At the DFT-HSE06 level, monoclinic ZnAg2SiS4 (space group C2) shows a calculated electronic band gap of 2.78 eV. Measurements on ZnAg2SiS4 (Pc) find an optical gap of 3.28 eV (at an unstated temperature, by diffuse reflectance spectroscopy).
According to HISS, triclinic CuCd2P2O8 (001) (space group P-1) (19.5 Å thin film) has a calculated electronic band gap of 4.99 eV.
At the HSE06+D3 level, a sheet of SnGeSSe3 (space group P21/m) (1 layer) shows a calculated electronic band gap of 1.04 eV.
According to DFT-HSE06, Zr2N2O (space group I4/mmm) has a calculated electronic band gap of 2.70 eV.
According to DFT-HSE06, rhombohedral In2Zn2Mg2Sr (space group R-3m) has a calculated electronic band gap of 0.00 eV.
At the DFT-HSE06 level, the (010) surface of MnFeS3 (space group P21/m) (11.3 Å film) shows a calculated electronic band gap of 0.00 eV.
At the DFT-HSE06 level, trigonal Zn3HgCd2Te6 (space group P31m) shows a calculated electronic band gap of 1.40 eV.
According to DFT-HSE06, monoclinic ordered Hf0.5Ti0.5Ge2 (110) (space group C2/m) (5.9 Å thin film) has a calculated electronic band gap of 0.00 eV.
At the DFT-r2SCAN level, rutile lead dioxide (100) (5.0 Å thin film) shows a calculated electronic band gap of 1.13 eV. When bulk PbO2 (β, P42/mnm) is measured, the optical gap is 1.7 eV.
At the DFT-r2SCAN level, orthorhombic CuCo5Ti6 (001) (space group Immm) (12.5 Å thin film) (remark: doubtful) shows a calculated electronic band gap of 0.00 eV.
According to DFT-HSE06, tetragonal Zn2Rh3Mo (101) (space group P4/mmm) (10.9 Å thin film) has a calculated electronic band gap of 0.00 eV.
According to HISS, the (010) surface of Sr2FeNbO6 (space group P21/c) (5.6 Å film) (remark: not the ground state) has a calculated electronic band gap of 3.94 eV. In the lab, bulk Sr2FeNbO6 (cubic double perovskite, Fm-3m) shows a band gap of 2.06 eV.
According to r²SCAN+SOC, orthorhombic Pd2Se3 (010) (space group Pbcn) (13.0 Å thin film) has a calculated electronic band gap of 0.00 eV.
According to PBE0, rhombohedral Al2In4P3SbAs2 (space group R3) has a calculated electronic band gap of 1.56 eV.
At the DFT-HSE06 level, MgCd2S2Te (space group Cm) shows a calculated electronic band gap of 1.99 eV.
According to r²SCAN+SOC, orthorhombic PdPtMg3 (010) (space group Cmcm) (15.9 Å thin film) has a calculated electronic band gap of 0.00 eV.
At the DFT-r2SCAN level, orthorhombic PbCaBa (100) (space group Pnma) (8.8 Å thin film) (remark: doubtful: the cells may differ in a second way, such as a distortion that only some of them made, so their differences needn't come from the stated change) shows a calculated electronic band gap of 0.00 eV.
According to r²SCAN+rVV10, orthorhombic NiNbTi (010) (space group Ima2) (9.1 Å thin film) has a calculated electronic band gap of 0.00 eV.
At the vdW-DF-cx level, AgAs2 (space group P21/c) shows a calculated electronic band gap of 0.27 eV.
At the DFT-r2SCAN level, a (11-20) film of Ga2Pd2LaBa (thickness of about 9 Å, with substitution of the outermost Ga by Sn) shows a calculated electronic band gap of 0.00 eV.
At the DFT-HSE06 level, trigonal PdCoSb2 (10-10) (space group P-3m1) (13.7 Å thin film) shows a calculated electronic band gap of 0.00 eV.
According to DFT-HSE06, cubic CuPdYLa (110) (space group F-43m) (5.0 Å thin film) has a calculated electronic band gap of 0.00 eV.
At the DFT-HSE06 level, cubic Cr5MgTe8 (space group F-43m) shows a calculated electronic band gap of 0.00 eV.
At the HISS level, a sheet of hexagonal AsSeCl (space group P6_3mc) (2 ML) shows a calculated electronic band gap of 1.11 eV.
According to HISS, monoclinic Nb7Ta2 (space group C2/m) has a calculated electronic band gap of 0.00 eV.
At the BLYP level, the (101) surface of Ca3La4 (space group I4/mmm) (3.7 Å film) shows a calculated electronic band gap of 0.00 eV.
At the HSE12 level, monoclinic AgPd8Fe2 (space group C2/m) shows a calculated electronic band gap of 0.00 eV.
At the DFT-HSE06 level, cotunnite-type europium(II) chloride (010) (8.8 Å thin film) shows a calculated electronic band gap of 3.50 eV.
At the HSEsol level, Ni5Al (space group Pmmn) shows a calculated electronic band gap of 0.00 eV.
According to WC, rhombohedral Pb4Sr4S4Te3Se (space group R3m) has a calculated electronic band gap of 1.63 eV.
At the HSE06+D3 level, a sheet of MgTe (space group R-3m) (2 layers) shows a calculated electronic band gap of 3.37 eV. When bulk MgTe (phase not stated) is measured, the band gap is 3.49 eV.
According to HISS+SOC, tetragonal Cs2TeCl4I2 (101) (space group I4/mmm) (18.8 Å thin film) has a calculated electronic band gap of 2.66 eV.